Computed values

- gamma-germanium nitride: MS2 (remark: doubtful: it includes the strain energy of another functional's geometry) formation energy -0.09 eV per atom [lab value: Ge3N4 (phase not stated): formation enthalpy = -15.7 kcal/mol (298 K)]
- B1 barium sulfide: GW (G0W0@PBE) theoretical smallest direct gap 3.639 eV [lab value: smallest direct gap = 3.94 eV (NaCl structure, 2 K, at X)]
- Hf4AlN3 [P63/mmc]: optB88-vdW density of states within about 0.4 eV of the Fermi level 0.226 states/eV per atom
- ordered Sn0.5Ge0.5 [I-4m2]: SCAN density of states within about 0.2 eV of the Fermi level 0.437 states/eV per atom, mean Fermi velocity 12.61 10⁵ m/s
- arsenic triselenide [C2/m], -2% [001] uniaxial strain: CHGNet 0.3.0+D3(BJ) (machine-learned potential) (remark: doubtful: it relaxed to a cell whose proportions differ from the given one's by over 8%) energy relative to the unstrained cell 0.332 meV/atom, uniaxial stress, positive in tension -0.195 GPa
- IrCoGe [P63/mmc]: MACE-MPA-0 (machine-learned potential) (remark: without LO-TO splitting) highest zone-center phonon frequency 266 cm⁻¹
- damiaoite (PtIn2), at p = 4 GPa: SevenNet-0 (machine-learned potential) volume 21.8 Å³ per atom [lab value: PtIn2 (Fm-3m) at ambient pressure: volume = 21.37 Å³/atom (diffraction)]
- Ti5CN4 [I4/m]: revTPSS density of states at the Fermi level 0.367 states/eV per atom